Calculated properties

Calculations on Au (Fm-3m) with CHGNet 0.3.0 (machine-learned potential) yield a volume of 18.1 Å³/atom. Experimentally, it has a volume of 16.88 Å³/atom (293 K, diffraction).
Calculations on a sheet of WMoSeTe3 (C2/m) (1 layer) with PW91 (remark: doubtful) yield an electron affinity of 3.72 eV.
With DFT (PBEsol), we obtain for the (0001) surface of LiAg2 (P-3m1) (6.9 Å film) a surface energy of 0.96 J/m2.
With DFT (PBE), we obtain for the (110) surface of RhPt (P4/mmm) (7.7 Å film) a work function of 5.40 eV.
Calculations on Be3Ti (#71) with DFT (PBE) yield a formation energy of 0.16 eV/atom.
Calculations on the (110) c-BN surface (slab thickness = 7.6 Å) with DFT-LDA yield an ionization potential of 6.82 eV.
With PBE+D3(BJ), we obtain for Mo2TeS3 (#8) a mean spacing of the layers of 6.335 Å.
Calculations on TiSiN2O (Cc) with DFT (PBEsol) yield a static dielectric constant of 9.0.
With DFT (PBE), we obtain for SnSiGe2O8 (#2) a formation energy of -1.81 eV/atom.
With r2SCAN meta-GGA, we obtain for a S-on-Te substitution (next to 6 In) in GaIn2Te3 (#164) (1/12 substitution) a lattice constant a of 4.293 Å, a lattice constant c of 10.53 Å, a mean distance from the doped site to its 6 nearest neighbours of 2.959 Å and a change in volume per atom of -2.397 %.
With PBE+SOC, we obtain for the (111) surface of Rh (Fm-3m) (8.7 Å film) a density of states within about 0.2 eV of the Fermi level of 1.584 states/eV per atom.
With DFT (PBE), we obtain for AuAgK4Sb2 (#12) a volume of 35.0 Å³/atom.
With PBE+D3(BJ), we obtain for a two-dimensional (2D) nanosheet of Bi2Sb2SeSTe4 (#8) (2 layers thick) (remark: doubtful) an ionization potential of 5.62 eV.
Calculations on a (001)-oriented surface of zabuyelite (Li2CO3) (#15) (slab thickness = 8.7 Å) with DFT (PBEsol) yield an electron affinity of 1.03 eV.
Calculations on the (111) AuCu3-type Tl3La surface (slab thickness = 5.5 Å) with DFT (PBEsol) yield a surface energy of 0.71 J/m2.
With DFT (PBEsol), we obtain for the (100) surface of AgBiOTe (P4/nmm) (4.1 Å film) an ionization potential of 4.23 eV.
Calculations on the (100) Co2ThSi2 surface (#139) (slab thickness = 8.0 Å) with DFT (PBEsol) yield a magnetic moment of 0.00 μB/atom.
Calculations on the (100) Al4GaSb5 surface (#44) (slab thickness = 4.4 Å) with r2SCAN meta-GGA yield a mean distance to the nearest neighbour of 2.612 Å, a distance between the film's outermost nuclei of 2.730 Å and a shortest distance between two atoms of 2.599 Å.
Calculations on a Co-on-Fe substitution in Ni2PdPt3Fe2 (#65) (12.5% Co doping) with DFT (PBE) yield a density of states within about 0.4 eV of the Fermi level of 0.981 states/eV per atom, a spin polarisation near the Fermi level of -51.77 %, a net spin moment of the cell of 36.7 μB and a largest spin moment on one atom of 3.211 μB.
With DFT (PBEsol), we obtain for the (110) cubic BiNa3 surface (slab thickness = 10.8 Å) a surface energy of 0.36 J/m2.
Calculations on the (11-20) surface of Ti2C (R-3m) (6.1 Å film) with PET-OMAD-S (machine-learned potential) yield a surface energy of 2.91 J/m2.
With MEAM (force field), we obtain for a neutral Pt self-interstitial in fcc Pt (relative to the pure elements, supercell of 27 atoms) a formation energy of 9.70 eV.
Calculations on Si2GeSn (#156) with DFT (PBEsol) yield a volume of 24.1 Å³/atom.
With rev-vdW-DF2, we obtain for a neutral Br vacancy in α-BeBr2 (supercell of 30 atoms) (remark: doubtful) a calculated widest gap near the Fermi level of 2.078 eV.